Within DD-r²SCAN, a tantalum-on-hafnium substitution (Ta_Hf) in ferroelectric orthorhombic HfO2 (N↑ − N↓ equivalent to 2 μB at q = -1 and 1 μB at q = -2) (remark: one charge is never the lowest (negative U); from an extrapolated curve; such barriers missed their lab check, and real ones can be far lower) is found to have a nonradiative electron capture barrier in the Marcus approximation, charge state -1 before capture of 0.09 eV.

Within r²SCAN + dilute-defect thermodynamics, TiSi (No. 62) (0.2 atomic percent excess silicon) (remark: this method missed its lab check on diffusion in compounds; uses lower magnetic states in which it wasn't relaxed) is found to have an effective activation energy for diffusion along b via the Ti antisite-vacancy pair at 300 °C (formation + migration) of 11.93 eV.

Within rev-vdW-DF2//r²SCAN+rVV10, the reaction [C6H5N]H* + Ru(EtCp)(dmpd) → [C6H5N]Ru(EtCp)* + Hdmpd (Ru(EtCp)(dmpd) = (2,4-dimethylpentadienyl)(ethylcyclopentadienyl)ruthenium) at a full inhibitor layer of aniline (bound by aniline → C6H6N* + ½ H2; 4.5 per nm²) on bare TiN(100) (1.78 nm² cell) (remark: not checked against measurements; from a constrained structure, not a true saddle) is found to have a transition-state energy relative to the separated reactants of 6.86 eV.

As on O's site in beta-Ga2O3 (C2/m) (on the O site with 3 Ga neighbours at a mean 1.91 Å, net spin 1 μB at charge +2 and 0 μB at charge +1, in a metastable form at charge +1) was studied in r2SCAN meta-GGA (remark: one charge is never the lowest (negative U); the host also self-traps holes; such barriers missed their lab check, and real ones can be far lower), where its classical hole capture barrier at charge +1 from the configuration coordinate diagram equals 0.05 eV and its Eb (Marcus), hole capture, q = +1 equals 0.04 eV.

The reaction H* + H* → H2(g) (recombinative desorption) at the two atoms of one dimer (Si-H and Si-H) on otherwise Cl-covered Si(001)-2×1 (2.36 nm² cell) was studied in r²SCAN+rVV10 (remark: not checked against measurements), where its reaction energy to the separated products equals 2.28 eV, its ΔE(ads. products), pre-desorption reaction energy equals 2.20 eV and its E_des of the gaseous product equals 0.08 eV.

Within r²SCAN ΔSCF on r²SCAN+rVV10 geometries, a Cl atom (in Cl4Ta; bonded to Ta, and to Ru of the surface) of reacted TaCl5 (split into Cl4Ta (on Al and Ru) and Cl (on Al and Ru)) on bare RuAl(110) (coverage 1.00 per nm²) (remark: not checked against measurements; other products may be lower) is found to have a core-level shift (CLS) of Cl 2p3/2, after addition of the surface's pre-adsorption work function, with respect to the mean over the distinct Cl atoms bound to Ta in the free TaCl5 molecule of -2.43 eV, an initial-state part of the Cl 2p3/2 shift (relative to Cl bonded to Ta in gaseous TaCl5, the mean over its unlike such atoms, after adding the adsorbate-free surface's work function) of 0.00 eV and a final-state (screening) part of the Cl 2p3/2 shift (relative to Cl bonded to Ta in gaseous TaCl5, the mean over its unlike such atoms, after adding the adsorbate-free surface's work function) of -2.43 eV.

Within DFT (PBEsol), (Y, Al) co-substituted perovskite SrTiO3 (6 Y on Sr sites and 6 Al on Ti sites per 8 formula units) (one SQS supercell, lattice and ions fully relaxed) (remark: not checked against measurements) is found to have a relative energy ΔE referenced to 0.25 perovskite SrTiO3 and 0.75 perovskite YAlO3 of 151.5 meV per formula unit.

Within HSE06 hybrid DFT, the arsenic interstitial (As_i) in rutile MgF2 (remark: a lower state may be missing; the host's gap may be too narrow; this method missed its lab check) is found to have a (2+/3+) CTL above the VBM of 3.45 eV, a (2+/3+) CTL below the CBM of 6.02 eV, a (+/2+) CTL above the VBM of 4.57 eV, a (+/2+) CTL below the CBM of 4.89 eV, a (0/+) CTL above the VBM of 6.38 eV and a (0/+) CTL below the CBM of 3.09 eV.

An O atom (bonded to 1 In, 1 Ga and 1 Zn; to 1 In, 2 Ga and 1 Zn without the defect; 2.78 Å from the defect) at an O vacancy holding one H (charge -1; as H on metal; the missing O was bonded to 3 In and 1 Ga; nearest metals In at 2.1 Å, In at 2.3 Å, Ga at 2.4 Å, In at 2.6 Å and Ga at 3.7 Å) in InGaZnO4 in the amorphous phase was studied in HSE06 on r²SCAN geometries (remark: such values missed their lab check; a learned potential made the glass; metals trap two of the electrons, and in HSE06 such forms are almost never as stable as charge +1), where its nuclear quadrupole coupling constant C_Q of ¹⁷O equals 4.56 MHz.

Within r²SCAN+rVV10, the reaction OMe* → O* + CH3* (ligand's decomposition on a metal; following MeOH → OMe* + H) on clean (111) surface of Rh (cell cross-section 0.99 nm² parallel to the surface) (remark: r2SCAN+rVV10's magnetism here may be an artefact) is found to have a zero-point energy correction to the activation energy of -0.10 eV and a ZPE contribution to the reaction energy ΔE of -0.10 eV.

In4IrBa (No. 51) (r2SCAN-optimized geometry with lattice parameters b < c < a) was studied in r²SCAN + SOC + Boltzmann transport with a constant mean free path (remark: not checked against measurements), where its Δρ⊥/ρ0 (orbital, averaged over three axes, Bλ = 100 T·nm) equals 2.6 %, its Δρ⊥/ρ0 (orbital, averaged over three axes, Bλ = 1000 T·nm) equals 77 %, its orbital contribution to the longitudinal magnetoresistance at Bλ = 100 T nm, averaged over x, y and z equals 0.41 % and its orbital contribution to the longitudinal magnetoresistance at Bλ = 1000 T nm, averaged over x, y and z equals 9.0 %.

gaseous NbF5(CO) (name: carbonylpentafluoroniobium) was studied in ωB97M-V//ωB97X-D3(BJ), where its Nb-centred 4d character of the orbital holding the additional electron in the structurally relaxed anion equals 53 %, its F-centred 2p character of the orbital holding the additional electron in the structurally relaxed anion equals 19 %, its C-centred 2p character of the orbital holding the additional electron in the structurally relaxed anion equals 12 %, its O-centred 2p character of the orbital holding the additional electron in the structurally relaxed anion equals 8 %, its contribution from outside the free atoms' occupied shells to the extra electron's orbital in the optimised anion equals 8 % and its rms radius of the added electron's orbital at the anion equilibrium geometry equals 1.7 Å.

1T-HfTe2 (after r2SCAN structural relaxation) was studied in r2SCAN meta-GGA (remark: without dispersion, so weakly bound layers or chains may lie too far apart; its Fermi surface is small, so slight doping could change this greatly; it has a gap, or nearly one, in some functional, so may be no metal; the lattice has imaginary phonons at 295 K in one or more functionals), where its average Fermi velocity equals 3.23 ×10⁵ m/s.

Within r²SCAN+rVV10//rev-vdW-DF2, the reaction CH3CH2CHCH2* → CH3CHCHCH2* + H* on Ru(10-15) (remark: not checked against measurements) is found to have a surface reaction energy ΔE, each adsorbate in its own cell of -0.61 eV.

the reaction MoCp(CO)2(NO)* → MoCp(CO)2* + NO* on Mo(111) was studied in RPBE//rev-vdW-DF2 (remark: it probably has a faster way to split; the top lies below the separated reactants or products), where its reaction barrier measured from the adsorbed reactant equals -0.05 eV and its apparent activation barrier, referenced to the gas-phase reactant equals -2.70 eV.

A tin-on-zinc substitution (Sn_Zn) in zinc-blende ZnSe (defects of charge +2, ignoring scattering from mobile carriers) was studied in r²SCAN + T-matrix and Boltzmann transport (remark: this method missed its lab check on dopants that give free carriers; the defect's scattering is probably a little low; the change in the bonds probably reaches beyond the atoms calculated), where its lattice thermal conductivity at room temperature for a defect concentration of 1 × 10¹⁷ cm⁻³ equals 18.2 W/(m K), its lattice thermal conductivity at room temperature for a defect concentration of 1 × 10¹⁸ cm⁻³ equals 18.1 W/(m K), its phonon thermal conductivity at room temperature and a defect density of 1 × 10¹⁹ cm⁻³ equals 17.6 W/(m K), its lattice thermal conductivity κL (300 K, 1e20 defects/cm³) equals 14.5 W/(m K) and its phonon thermal conductivity at room temperature and a defect density of 1 × 10²¹ cm⁻³ equals 7.58 W/(m K).

Within r2SCAN meta-GGA, wurtzite-type ZnO with magnesium substituted on 16.7% of the cation sites ((0001) film, in-plane biaxial strain +1%, a single quasi-random Zn40Mg8O48 configuration, best (lowest) unconstrained path found for reversing P in 48 f.u.) (remark: not checked against measurements) is found to have a barrier height for polarization switching of 55.5 meV per formula unit.

The reaction Si-H + NH3 → Si-NH2 + H2 of one molecule with one Si-H bond in amorphous SiC:H dielectric whose H atomic fraction is 42% (represented by Si40C44H60) (scissile bond 1.5 Å, one site picked for low product energy, Si reaction center bound to 1 H and 3 C, departing H bound to 1 Si) was studied in r²SCAN+rVV10 (remark: barely checked against measurements; the glass is a bond-switching model; other bonds change too; probably about 0.2 eV too low, to judge by coupled cluster on molecules), where its TS energy (relative to the isolated molecule and bare glass) equals 1.71 eV.

The reaction MeOH → OMe* + H* (dissociative adsorption) on bare α-quartz SiO2(0001), closed by siloxane bridges (1.44 nm² cell) was studied in HSE06-D3(BJ)//r²SCAN+rVV10 (remark: r2SCAN+rVV10 missed its lab check on barriers; a higher saddle may lie on the way; may be largely strain; the saddle covers only part of the step; the saddle may be that of another motion), where its activation energy from the adsorbed state equals 1.78 eV and its transition-state energy relative to the separated reactants equals 1.55 eV.

Within ωB97M-V without VV10//ωB97X-D3(BJ), gaseous Ru(allyl) (name: (allyl)ruthenium) (remark: not checked against measurements) is found to have a mean static electronic polarisability of 10.6 Å3.

Within HSE06 hybrid DFT, H interstitial near the amorphous Al2O3/amorphous InGaZn4O7 interface (site in a-InGaZn4O7 at 1.7 Å from interface no. 2, bound to 1 O in the +1 state and to 2 Zn in the -1 state) (remark: one site in one model) is found to have a spin-only total magnetic moment of the supercell, charge state -1 of 0.00 Bohr magnetons, a closest-neighbor bond length of the H atom, to Zn, charge state -1 of 1.8 Å and an IAO atomic charge of H for the defect in charge state -1 of -0.56 e.

Within RPBE//rev-vdW-DF2, the (110) surface of IrSi (Pnma) (outer planes as cut: Ir2/Si/Si/Ir2 at depths of 0.0/0.5/0.9/1.4 Å, axes: 5.6 × 3.3 × 6.3 Å) (remark: not checked against measurements) is found to have a WF of 4.67 eV. As measured, IrSi (Pnma) has a work function of 5.08 eV (photoemission in UHV).

aluminum-doped HfO2 in the polar Pca2_1 phase, Al on 18.8% of cation sites with compensating V_O on 4.69% of O sites (stress-free, one SQS (Hf26Al6O61), homogeneous switching, polar layers become spacers and spacers become polar) was studied in DFT (PBEsol) (remark: not checked against measurements; the polar phase is strongly distorted), where its relative energy of the reversed state (initial state = 0, dopants not redistributed) equals 7.2 meV per formula unit and its half the switched polarization along c equals 28.5 μC/cm².

An O atom (bonded to 1 In, 1 Ga and 2 Zn; 3.00 Å from the defect) at an O vacancy holding one H (charge +1; as H on metal; the missing O was bonded to 1 In and 3 Zn; nearest metals Zn at 1.7 Å, Zn at 1.9 Å, In at 2.2 Å, Zn at 2.5 Å and Ga at 3.6 Å) in amorphous In-Ga-Zn oxide (In:Ga:Zn = 1:1:4) was studied in r2SCAN meta-GGA (remark: such values missed their lab check; a learned potential made the glass), where its nuclear quadrupole coupling constant C_Q of ¹⁷O equals 2.73 MHz and its quadrupolar asymmetry parameter ηQ equals 0.79.

Within HISS, oxygen vacancy (V_O) close to the interface between amorphous ZrO2 and amorphous SiO2 (2.7 Å into the amorphous ZrO2 from interface 1, total charge +1, reaction: H in the O vacancy → the vacancy + H on a nearby anion) (remark: one path at one site in one model; not checked against measurements) is found to have a forward reaction barrier of 3.04 eV.

Within r²SCAN+rVV10, polar orthorhombic (Pca21) Hf0.5Zr0.5O2 with Sc on 12.5% of the cation sites and Ta on 12.5% of the cation sites (stress-free, one quasi-random Hf12Zr12Sc4Ta4O64 cell, uniform polarization reversal through the tetragonal structure) is found to have a volume per cation at the transition state of 33.26 Å3 and a calculated band gap (at the transition state) of 4.24 eV.

Within LC-ωPBE-D3(BJ)/SMD//B3LYP-D4 with no outer waters, the aqueous conversion of [Cd(C2H3O2)(H2O)6]⁺ (pentagonal bipyramidal, singlet, ligand bound by 1 carboxyl O) to [Cd(C2H3O2)(H2O)5]⁺ (octahedral, singlet, ligand bound by 1 carboxyl O) (balanced by liquid water; ligand, in any protonation state: acetate) (remark: not checked against measurements) is found to have a standard Gibbs free energy change at 25 °C of -18.8 kJ/mol.

the gas-phase reaction Pt(CO)3(PF3) → Pt(CO)3 + PF3 was studied in a collision-limit estimate on ωB97M(2)//PBE0-D3(BJ) (remark: not checked against measurements), where its log₁₀ of the upper-bound high-pressure-limit rate coefficient in s⁻¹ at 200 °C equals 9.2, its log₁₀ of the upper-bound high-pressure-limit rate coefficient in s⁻¹ at 300 °C equals 10.8 and its log₁₀ of the upper-bound high-pressure-limit rate coefficient in s⁻¹ at 400 °C equals 12.0.

Within ωB97X-D3(BJ), gaseous CF2Cl2⁺ (doublet, cation of: dichlorodifluoromethane) is found to have a ZPVE of 0.359 eV, a minimum harmonic frequency ω_min of 279 cm-1 and a harmonic wavenumber of the highest-frequency mode of 1377 cm-1.

A vacancy of Al next to interstitial H in wurtzite AlN (P63mc) (charge -2) was studied in r2SCAN meta-GGA, where its average partial charge from Bader analysis of 4 aluminum atoms 3.1 Å away from the defect center equals 2.40 e, its average partial charge from Bader analysis of 2 aluminum atoms 3.3 Å away from the defect center equals 2.40 e and its average partial charge from Bader analysis of 2 aluminum atoms 3.5 Å away from the defect center equals 2.40 e.

Within r²SCAN+rVV10, an M-phase (P21/c) ZrO2 (001) film with 2 layers of metal ions and vacuum on both sides (double-sided H2O adsorption, 2 per side per 27 Å² cell) (remark: not checked against measurements; sensitive to the arrangement of H; the k-mesh can miss a band edge) is found to have an E_vac − E_CBM(bulk) averaged over both faces of 2.24 eV.

a neutral Cs atom interacting with a neutral Os atom in vacuum (most stable electronic state found within the spin-unrestricted approach) was studied in scalar-relativistic r²SCAN, where its Nα − Nβ at R = 0.9 Å equals 1, its Nα − Nβ at R = 1 Å equals 1, its Nα − Nβ at R = 1.1 Å equals 1, its Nα − Nβ at R = 1.2 Å equals 1, its Nα − Nβ at R = 1.3 Å equals 1 and its Nα − Nβ at R = 1.4 Å equals 1.